{"formula": "ZnAg3 intermetallic", "sg": "Cmmm, orthorhombic", "xc": "DFT (LDA)", "cell volume per atom [Å3/atom]": 15.4}
{"formula": "fluorite CdF2", "sg": "Fm-3m", "case": "-3% uniaxial strain along [110]", "xc": "DFT (r2SCAN)", "remark": "doubtful", "hole effective mass (harmonic mean over directions) [mₑ]": 2.773}
{"formula": "niobium molybdenum nitride (Nb3Mo2N5)", "sg": "C2/m, monoclinic", "case": "at the lattice parameters of Nb3Cr2N5", "xc": "DFT-PBE", "average nearest-neighbor distance ⟨dNN⟩ [Å]": 2.112, "average nearest-neighbor distance at the 6-coordinate Mo site [Å]": 2.147}
{"formula": "titanium nitride (TiN)", "sg": "P6_3/mmc, hexagonal", "xc": "DFT-PBEsol", "cell volume per atom [Å3/atom]": 9.6, "expt.": "TiN (Fm-3m): volume = 9.49 Å³/atom (diffraction)"}
{"formula": "FeOCl", "sg": "P2/c", "xc": "HSE03", "magnetic moment [μB per atom]": 0.00}
{"formula": "B2 MgAu", "sg": "Pm-3m", "case": "+3% biaxial strain in the (111) plane", "xc": "DFT-PBE", "cell parameter a [Å]": 3.351, "crystallographic density Dx [g/cc]": 9.776, "average nearest-neighbor distance ⟨dNN⟩ [Å]": 2.812, "shortest Au–neighbor distance in the first coordination shell [Å]": 2.812, "largest Au–ligand distance in the first coordination shell [Å]": 2.932, "strain along the (111) plane normal [%]": -1.708, "expt.": "unstrained MgAu (CsCl type, Pm-3m): a = 3.259 Å"}
{"formula": "europium cobalt carbide (EuCoC4)", "sg": "Pbam, orthorhombic", "xc": "PBE+U", "magnetic moment [μB per atom]": 1.02}
{"formula": "GeHfO4", "sg": "P2_1, monoclinic", "xc": "DFT (r2SCAN)", "remark": "doubtful", "hole effective mass (harmonic mean over directions) [mₑ]": 2.788}
{"formula": "SiGe", "sg": "R-3m", "case": "+1.5% uniaxial strain along [0001], other dimensions held", "xc": "DFT (LDA)", "remark": "doubtful: the gap is so narrow that the bands may be inverted", "hole effective mass (harmonic mean over directions) [mₑ]": 0.143}
{"formula": "MoPt intermetallic", "sg": "P-6m2, hexagonal", "xc": "DFT-PBE", "cell volume per atom [Å3/atom]": 15.6}
{"formula": "LiSbOSe", "sg": "R3m, rhombohedral", "case": "at the lattice parameters of LiSbOS", "xc": "DFT-PBEsol", "calculated lowest direct bandgap [eV]": 1.801}
{"formula": "zirconium tungsten germanide (ZrWGe)", "sg": "Ima2, orthorhombic", "xc": "PET-OMAD-S (machine-learned potential)", "incompressibility [GPa]": 178}
{"formula": "γ′-tetrairon nitride", "case": "treated as non-magnetic", "xc": "DFT-PBE", "cell volume per atom [Å3/atom]": 9.8, "expt.": "Fe4N (P-43m): volume = 10.89 Å³/atom (diffraction)"}
{"formula": "AlB3N2As2", "sg": "Pmm2", "xc": "HSE06@PBE", "remark": "doubtful: the step to a band edge, which was taken from another method's bands, may not hold here", "calculated electronic band gap [eV]": 1.06}
{"formula": "BaSrHfTiO6", "sg": "Pmm2, orthorhombic", "xc": "DFT (LDA)", "remark": "doubtful", "hole effective mass (harmonic mean over directions) [mₑ]": 1.205}
{"formula": "niobium zirconium nitride (Nb4ZrN5)", "sg": "Immm, orthorhombic", "xc": "PET-MAD-S 1.6 (machine-learned potential)", "heat of formation [eV per atom]": -1.30}
{"formula": "zinc-blende gallium phosphide", "sg": "F-43m, cubic", "xc": "DFT (r2SCAN)", "average electronic part of the relative permittivity": 9.363, "long-wavelength index of refraction (isotropic average)": 3.060, "birefringence n∥ − n⊥ relative to the optic axis": 0.000, "expt.": "electronic permittivity = 8.998 (single crystal, 300 K, infrared optical measurement), refractive index = 3.37 (sphalerite)"}
{"formula": "wurtzite zinc oxide", "sg": "P6_3mc, hexagonal", "xc": "DFT (LDA)", "calculated electronic band gap [eV]": 0.70, "expt.": "band gap = 3.37 eV (powder, 10 K, photoluminescence)"}
{"formula": "monoclinic cesium hydrogen sulfate", "case": "-1.5% equibiaxial strain in (100)", "xc": "HSE06@PBE", "calculated lowest direct bandgap [eV]": 7.240}
{"formula": "ScGe2TaO8", "sg": "I-4, tetragonal", "xc": "DFT-PBE", "CBM effective mass [mₑ]": 1.08}
{"formula": "InAl3N4", "sg": "P3m1", "case": "+1% biaxial strain in the (0001) plane", "xc": "PET-MAD-S 1.6 (machine-learned potential)", "strain energy [meV per atom]": 2.748, "mean biaxial stress (tension positive) [GPa]": 3.720}
{"formula": "In4SSe2Te3", "case": "nanosheet, at the lattice parameters of Sb4SSe2Te3", "xc": "DFT-PBE", "average nearest-neighbor distance ⟨dNN⟩ [Å]": 2.687, "distance between the outermost atomic planes [Å]": 7.157, "average nearest-neighbor distance at the 6-coordinate In site [Å]": 3.022}
{"formula": "TaNBr", "sg": "Cmmm, orthorhombic", "xc": "DFT-PBEsol", "density of electronic states g(E) within roughly 0.2 eV on either side of the Fermi level [states/eV per atom]": 0.449}
{"formula": "indium scandium nitride (In3Sc5N8)", "sg": "P3m1, trigonal", "case": "at the lattice parameters of In3Ga5N8", "xc": "DFT-PBEsol", "CBM effective mass [mₑ]": 0.31}